GGA-PBE gives a v<sub>C</sub><sup>×</sup> center in ordered Hf<sub>0.5</sub>Zr<sub>0.5</sub>C in R-3m, No. 166 (28-atom cell, from the pure elements) (remark: doubtful: it includes the strain energy of another functional's geometry) an E<sub>form</sub> of 1.37 eV.
MACE-MPA-0+D3(BJ) (machine-learned potential) gives a Sr<sub>Ba</sub><sup>×</sup> center in BaSrZrGeO<sub>6</sub> in F-43m, No. 216 (40-atom cell, from the pure elements) an E<sub>form</sub> of -0.37 eV.
PW91 gives PbGe<sub>2</sub>Si<sub>9</sub>C<sub>12</sub> in P3m1, No. 156 (remark: doubtful: it includes the strain energy of another functional's geometry) an E<sub>f</sub> of 0.03 eV/atom.
MS2 gives KLaZrTiO<sub>6</sub> in I-4, No. 82 (remark: doubtful: the cell and its end members may not have kept one structure) an energy of mixing ΔE<sub>mix</sub> (reference states: KLaZr<sub>2</sub>O<sub>6</sub> and KLaTi<sub>2</sub>O<sub>6</sub>, both in space group I-42m) of 9.272 meV per atom.
GGA-PBEsol predicts that Mg<sub>2</sub>TiSnO<sub>6</sub> in R3, No. 146 has a theoretical density of 4.789 g cm⁻³, a mean nearest-neighbour distance of 1.973 Å, a unit-cell parameter a of 5.172 Å, a unit-cell parameter c of 13.97 Å and an average distance between Mg and its 6 nearest neighbours of 2.114 Å.
DFT-LDA predicts that TiRuO<sub>4</sub>(010) in Cmmm, No. 65 (6.7 Å film) has a density of states N(E) averaged over approximately E<sub>F</sub> ± 0.2 eV of 0.784 states/eV per atom, a spin polarization near the Fermi level of -7.88 % and a maximum local spin moment of 0.457 μB.
DFT-LDA predicts that HfTiGe<sub>2</sub>Si<sub>2</sub>(110) in F222, No. 22 (10.9 Å film) has a density of states N(E) averaged over approximately E<sub>F</sub> ± 0.2 eV of 0.509 states/eV per atom.
rev-vdW-DF2 predicts that a neutral Sb vacancy (site 2 of 3) in GeBiSb3Te7 in P3m1 (36-atom cell) has a theoretical maximum bandgap in the neighbourhood of the Fermi energy of 0.337 eV and a theoretical occupied-unoccupied gap of 0.000 eV.
DFT-LDA gives a Bi<sub>Nb</sub> center in Nb<sub>3</sub>Mo<sub>3</sub>C<sub>5</sub>N in P31m, No. 157 (16.7% Bi) (remark: doubtful: the result may owe much to the strain of another method's geometry) a density of states N(E) averaged over approximately E<sub>F</sub> ± 0.4 eV of 0.478 states/eV per atom.
r²SCAN predicts that SnSi<sub>2</sub>(100) in Imma, No. 74 (4.0 Å film, hydrogen-capped) has a conduction band minimum below the vacuum level of 3.38 eV.
PBEsol+U gives rutile MnF2 in P42/mnm (remark: not the ground state) a net magnetic moment μ of 1.67 μB per atom.
PET-OMat-S (machine-learned potential) gives CuVSSe in Pmm2 a G<sub>H</sub> of 15.23 GPa, an E<sub>VRH</sub> of 42.66 GPa and a Hill-averaged Poisson ratio of 0.400.
rev-vdW-DF2 predicts that the (11-20) surface of AuInSeTe in R3m (6.8 Å film) has a conduction band minimum below the vacuum level of 4.77 eV.
vdW-DF2 predicts that a 2D sheet of CrI<sub>3</sub> has an ionization energy of 5.68 eV.
SevenNet-l3i5 (machine-learned potential) predicts that a v<sub>As</sub><sup>×</sup> center in GaAs (32-atom cell, As-rich) has an E<sub>form</sub> of 2.65 eV.
GGA-PBEsol predicts that MnVP2 in Pmn21 has a unit-cell parameter a of 3.072 Å, a lattice parameter b of 5.277 Å, a unit-cell parameter c of 5.930 Å, a theoretical density of 5.797 g cm⁻³, a mean nearest-neighbour distance of 2.300 Å and a minimum nearest-neighbour distance of 2.293 Å.
GGA-PBE predicts that ordered Mg<sub>0.5</sub>Zn<sub>0.5</sub>O(10-10) in R-3m, No. 166 (4.4 Å film) has a theoretical band gap E<sub>g</sub> of 0.89 eV. In experiments on Mg0.5Zn0.5O (alloy, P63mc), the band gap is 4.5 eV (film).
r²SCAN predicts that alpha-Tl(11-20) (10.3 Å film) (remark: doubtful: it includes the strain energy of another functional's geometry) has a γ<sub>surf</sub> of 0.39 J m-2. Measurements on Tl (phase not stated) find a mean surface energy of 0.56 J/m² (553 K).
HSEsol predicts that La4CuNiO8 in Cmmm has a net magnetic moment μ of 0.07 μB per atom.
SCAN gives ordered Sc<sub>0.5</sub>In<sub>0.5</sub>N in P4/mmm, No. 123 (remark: doubtful: it includes the strain energy of another functional's geometry) an E<sub>f</sub> of -1.01 eV/atom.
DFT-LDA predicts that a Zr<sub>Hf</sub> center (site 2 of 2) in Hf<sub>3</sub>Ti<sub>3</sub>O in Cm, No. 8 (8.33% Zr) has a density of states N(E) averaged over approximately E<sub>F</sub> ± 0.4 eV of 0.890 states/eV per atom.
GGA-PBEsol predicts that GaAl<sub>4</sub>As<sub>3</sub>Sb<sub>2</sub>(11-20) in R3m, No. 160 (6.2 Å film) has a conduction band minimum below the vacuum level of 5.04 eV.
SCAN gives a v<sub>Al</sub><sup>×</sup> center (next to 8 Al, 3 Nb and 1 Ti) in TiNbAl<sub>6</sub> in C2/m, No. 12 (24-atom cell) a density of states N(E) averaged over approximately E<sub>F</sub> ± 0.4 eV of 0.488 states/eV per atom.
MACE-MPA-0 (machine-learned potential) gives Mg<sub>2</sub>SnZrO<sub>6</sub> in I4/m, No. 87 a volume per atom of 12.6 Å³/atom.